Calculated properties

## monoclinic NaBiO₂ (C2/c, monoclinic)
r2SCAN meta-GGA results
average volume per atom: 15 Å³/atom
experiment: volume = 15.60 Å³/atom (diffraction)

## orthorhombic Ni₃(AsO₄)₂ (Cmce, orthorhombic)
r2SCAN+U results
elastic shear modulus: 76 GPa
modulus of elasticity in tension: 196 GPa

## LiNbO3-type ZnSnO₃, (011̄5) facet
r2SCAN meta-GGA results
remark: may be polar
surface energy: 1.6 J m-2

## LiCu3Si (Cmcm)
r2SCAN meta-GGA results
elastic shear modulus: 51 GPa
modulus of elasticity in tension: 135 GPa